Simulation summary

## kotulskite (PdTe) (P63/mmc)
PBE results
V/N: 22.6 Å3/atom
observed: volume 21.17 Å³/atom (diffraction)

## rock-salt lanthanum monosulfide (Fm-3m)
r²SCAN results
ρ(300 K): 18.3 μΩ cm
observed: resistivity 30 μΩ cm (NaCl type)

## zinc-blende ZnO, +2% isotropic strain within the (001) plane
WC results
V/N: 11.8 Å3/atom
observed: unstrained ZnO (P63mc): volume 11.80 Å³/atom (diffraction)

## hcp metallic lithium, uniaxial [0001] strain of +3%, laterally clamped
r²SCAN results
ρ(300 K): 8.7 μΩ cm
observed: unstrained Li (bcc, Im-3m): resistivity 9.28 μΩ cm (293 K)

## InGa2AlP4 (P-42m)
PBEsol results
bulk modulus: 80 GPa

## Al2BP3 (I-4m2)
r²SCAN results
V/N: 17.4 Å3/atom

## LaCo2B2 (I4/mmm)
LDA results
mean density of states in a window of roughly ±0.2 eV centred on E_F: 0.429 states/eV per atom

## antifluorite lithium selenide (Fm-3m), pressurized to 6 GPa
PBE results
electron effective mass: 0.35 mₑ

## cubic antiperovskite K3BrO
PBEsol results
V/N: 27.7 Å3/atom

## lithium copper phosphide (Li2CuP) (P6_3/mmc)
PBEsol results
bulk modulus: 66 GPa

## Zn2SSe (P3m1), +1.6% biaxial (0001) strain at constant perpendicular cell length
Stillinger-Weber (force field) results
strain energy: 6.002 meV/atom
average in-plane stress (tensile positive): 2.731 GPa

## GaInBN3 (Imm2)
r²SCAN results
electron effective mass: 0.20 mₑ